DFT results

ordered Mg0.5Zn0.5SnO3 (R3)
functional: MACE-MPA-0 (machine-learned potential)
remark: without LO-TO splitting
highest optical phonon frequency at Γ: 666 cm-1

CsAsBr4 (Cmmm)
functional: DFT (PBEsol)
remark: without LO-TO splitting
highest optical phonon frequency at Γ: 202 cm-1

SnPbGe2 (Pmm2)
functional: DFT (PBEsol)
remark: without LO-TO splitting
highest optical phonon frequency at Γ: 223 cm-1

TiSi3O8 (Cmmm)
functional: DFT (PBEsol)
remark: without LO-TO splitting
highest optical phonon frequency at Γ: 897 cm-1

B2 CoTi (Pm-3m)
functional: DFT (PBE)
remark: without LO-TO splitting
highest optical phonon frequency at Γ: 230 cm-1

ordered Mg0.5Zn0.5O (R3m), under biaxial strain of -1.5% in the (10-10) plane
functional: rigid-ion Morse (force field)
remark: without LO-TO splitting
highest optical phonon frequency at Γ: 658 cm-1

ordered Sc0.75In0.25N (Pmmm)
functional: DFT (PBEsol)
remark: without LO-TO splitting
highest optical phonon frequency at Γ: 595 cm-1

Nb2SC (Imm2)
functional: SevenNet-0 (machine-learned potential)
remark: without LO-TO splitting
highest optical phonon frequency at Γ: 489 cm-1

Pb2SeTe (P-4m2)
functional: MACE-MPA-0 (machine-learned potential)
remark: without LO-TO splitting
highest optical phonon frequency at Γ: 117 cm-1

CuAlC2O6 (R-3)
functional: MACE-MPA-0 (machine-learned potential)
remark: without LO-TO splitting
highest optical phonon frequency at Γ: 1356 cm-1

ScBN2 (P-6m2)
functional: rev-vdW-DF2
remark: without LO-TO splitting
highest optical phonon frequency at Γ: 950 cm-1

AgAsO2 (C2), +1.5% uniaxial strain along [001], other dimensions held
functional: DFT (PBEsol)
remark: without LO-TO splitting
highest optical phonon frequency at Γ: 735 cm-1

wurtzite GaSb (P63mc), -1.2% uniaxial strain along [11-20]
functional: DFT (PBEsol)
remark: without LO-TO splitting
highest optical phonon frequency at Γ: 224 cm-1
measured: unstrained GaSb (zinc blende, F-43m): highest zone-centre phonon = 225.6 cm⁻¹ (Raman scattering)

delta-hafnium(III) nitride
functional: DFT (PBE)
remark: without LO-TO splitting
highest optical phonon frequency at Γ: 488 cm-1

barium calcium tungsten oxide (I4/m)
functional: DFT-LDA
remark: without LO-TO splitting
highest optical phonon frequency at Γ: 834 cm-1
measured: highest zone-centre phonon = 834 cm⁻¹ (powder, Raman)

CsCl-type ruthenium monoaluminide, uniaxial strain ∥ [110]: -1.2%
functional: DFT (PBEsol)
remark: without LO-TO splitting
highest optical phonon frequency at Γ: 334 cm-1

Ti3W3Al2C4 (P3m1)
functional: PET-OMAD-S (machine-learned potential)
remark: without LO-TO splitting
highest optical phonon frequency at Γ: 702 cm-1

MoRu (P4/mmm)
functional: DFT (PBEsol)
remark: without LO-TO splitting
highest optical phonon frequency at Γ: 218 cm-1

ordered Ge0.75Si0.25 (R3m), +2.4% (11-20) biaxial strain, out-of-plane dimension fixed
functional: SevenNet-0 (machine-learned potential)
remark: without LO-TO splitting
highest optical phonon frequency at Γ: 311 cm-1

ordered Sc0.5In0.5N (P3m1), under biaxial strain of -2% in the (0001) plane
functional: r2SCAN meta-GGA
remark: without LO-TO splitting
highest optical phonon frequency at Γ: 591 cm-1

CoPbH3 (Cmcm)
functional: DFT-LDA
remark: without LO-TO splitting
highest optical phonon frequency at Γ: 1989 cm-1

CsCl-type AgY
functional: optB88-vdW
remark: without LO-TO splitting
highest optical phonon frequency at Γ: 117 cm-1

AgSbSn2O6 (R3)
functional: CHGNet 0.3.0 (machine-learned potential)
remark: without LO-TO splitting
highest optical phonon frequency at Γ: 579 cm-1

ordered Ba0.5Sr0.5TiO3 (P4/mmm), uniaxial strain ∥ [001]: -1.5%
functional: PET-OMAD-S (machine-learned potential)
remark: without LO-TO splitting
highest optical phonon frequency at Γ: 744 cm-1